DFT results

compound; symmetry; case; theory; remark; result; expt.
HfSeTe; P-6m2; -1.5% biaxial strain in the (0001) plane, other dimensions held; rev-vdW-DF2; -; density of states within about 0.2 eV of the Fermi energy 0.377 states/eV per atom; -
CuMgCaS3; P-6; +2% uniaxial strain along [0001]; PBE; -; "density of states within about 0.2 eV of the Fermi energy 0.484 states/eV per atom; strain energy 2.936 meV atom⁻¹; axial stress under uniaxial loading (tensile positive) 2.389 GPa"; -
HfTi2NiSi4; Pm; -; r2SCAN; -; density of states within about 0.2 eV of the Fermi energy 0.536 states/eV per atom; -
B8 FeO; -; -; PBE; -; "density of states within about 0.2 eV of the Fermi energy 0.802 states/eV per atom; average band velocity magnitude at E_F 1.857 10⁵ m/s; largest atomic spin magnetic moment 3.195 Bohr magnetons"; FeO (Fm-3m): ordered moment 4.03 μB (for Fe, for the composition Fe₀.₉₉O, at 8 K, by neutron diffraction, on a powder)
W3CrCN3; P3m1; -; PBE; -; density of states within about 0.2 eV of the Fermi energy 0.484 states/eV per atom; -
CrP; P63/mmc; on the lattice of CrAs; LDA; -; "density of states within about 0.2 eV of the Fermi energy 0.639 states/eV per atom; spin polarisation near the Fermi level 26.42 %; largest atomic spin magnetic moment 2.544 Bohr magnetons"; -
SnPbCTe; R3m; +3% uniaxial strain along [11-20], other dimensions held; rev-vdW-DF2; -; "density of states within about 0.2 eV of the Fermi energy 0.352 states/eV per atom; axial stress under uniaxial loading (tensile positive) 3.063 GPa"; -
Co6WTi; P4/mmm; +2.25% biaxial strain in the (001) plane; LDA; -; density of states within about 0.2 eV of the Fermi energy 1.097 states/eV per atom; -
SbVSe4; P-6m2; on the lattice of SbVS4; PBE+D3(BJ); -; "density of states within about 0.2 eV of the Fermi energy 0.605 states/eV per atom; spin polarisation near the Fermi level -23.60 %; largest atomic spin magnetic moment 0.610 Bohr magnetons"; -
SrCaTa2O6; I-42m; +1.5% biaxial strain in the (110) plane; PBEsol; -; "density of states within about 0.2 eV of the Fermi energy 0.266 states/eV per atom; strain energy 7.877 meV atom⁻¹; avg. in-plane stress (+ = tension) 6.464 GPa"; -
Au2MnBa; P4/mmm; -; PBE; -; "density of states within about 0.2 eV of the Fermi energy 0.659 states/eV per atom; average band velocity magnitude at E_F 4.830 10⁵ m/s; spin polarisation near the Fermi level -42.97 %; largest atomic spin magnetic moment 3.872 Bohr magnetons"; -
CdAg2; I4/mmm; -0.75% biaxial strain in the (001) plane; WC; -; density of states within about 0.2 eV of the Fermi energy 0.286 states/eV per atom; -
PbCd3Se2Te2; R3m; -; PBE; doubtful; density of states within about 0.2 eV of the Fermi energy 0.147 states/eV per atom; -
TiZrP2Br2; -; two-dimensional crystal; revPBE; doubtful; density of states within about 0.2 eV of the Fermi energy 0.358 states/eV per atom; -
HfZr2TiN4; Pmm2; -; r2SCAN; -; density of states within about 0.2 eV of the Fermi energy 0.362 states/eV per atom; -
HfTa4C5; Immm; -1% uniaxial strain along [001]; PBEsol; -; density of states within about 0.2 eV of the Fermi energy 0.263 states/eV per atom; -
HfTiCN; R-3m; -; PBEsol; -; density of states within about 0.2 eV of the Fermi energy 0.314 states/eV per atom; -
fluorite-type NiSi2; -; -; PBE; -; "density of states within about 0.2 eV of the Fermi energy 0.291 states/eV per atom; average band velocity magnitude at E_F 6.643 10⁵ m/s"; -
W3ZrC4; R-3m; -; r2SCAN; -; "density of states within about 0.2 eV of the Fermi energy 0.401 states/eV per atom; shear modulus (VRH average) 186.8 GPa; aggregate Young's modulus Y (VRH) 473.6 GPa; C11 569.5 GPa; C12 200.3 GPa; C13 246.7 GPa"; -
InCu; R-3m; -; LDA; -; "density of states within about 0.2 eV of the Fermi energy 0.359 states/eV per atom; average band velocity magnitude at E_F 12.09 10⁵ m/s"; -
Ni2PdCo2; R-3m; +2% biaxial strain in the (0001) plane; r2SCAN; -; "density of states within about 0.2 eV of the Fermi energy 1.132 states/eV per atom; spin polarisation near the Fermi level -76.01 %; largest atomic spin magnetic moment 2.004 Bohr magnetons"; -
EuGe2-type BaSi2; -; -; r2SCAN; -; "density of states within about 0.2 eV of the Fermi energy 0.276 states/eV per atom; average band velocity magnitude at E_F 5.710 10⁵ m/s"; -
Sr2MnVO6; P4/mmm; -; LDA; -; "density of states within about 0.2 eV of the Fermi energy 0.223 states/eV per atom; spin polarisation near the Fermi level -27.31 %; largest atomic spin magnetic moment 2.586 Bohr magnetons"; -
W4Ti; Fmmm; -; PBE; -; density of states within about 0.2 eV of the Fermi energy 0.670 states/eV per atom; -
SnCuIn3; Cm; -; PBE; doubtful: the k-mesh, or the interpolation on it, may be too coarse; density of states within about 0.2 eV of the Fermi energy 0.375 states/eV per atom; -
TaVN2; P4/mmm; at 2.5 GPa; PW91; -; "density of states within about 0.2 eV of the Fermi energy 0.728 states/eV per atom; average band velocity magnitude at E_F 4.857 10⁵ m/s"; -
AlIn3; P4/mmm; -; PBEsol; -; "density of states within about 0.2 eV of the Fermi energy 0.475 states/eV per atom; average band velocity magnitude at E_F 10.26 10⁵ m/s"; -
WTiS2Se2; P-6m2; -; LDA (VWN); -; density of states within about 0.2 eV of the Fermi energy 0.238 states/eV per atom; -
CoNiB2; Pmn21; -; r2SCAN; -; density of states within about 0.2 eV of the Fermi energy 0.420 states/eV per atom; -
Co3Au3Sn2; P-6m2; -1.5% biaxial strain in the (0001) plane; PW91; -; "density of states within about 0.2 eV of the Fermi energy 1.068 states/eV per atom; spin polarisation near the Fermi level -58.03 %; largest atomic spin magnetic moment 1.123 Bohr magnetons"; -
MnP-type NiSi; Pnma; -2.4% biaxial strain in the (001) plane; rSCAN; -; density of states within about 0.2 eV of the Fermi energy 0.273 states/eV per atom; -
AgAl3; P4/mmm; on the lattice of CoAl3; SCAN; -; "density of states within about 0.2 eV of the Fermi energy 0.299 states/eV per atom; average band velocity magnitude at E_F 10.99 10⁵ m/s"; -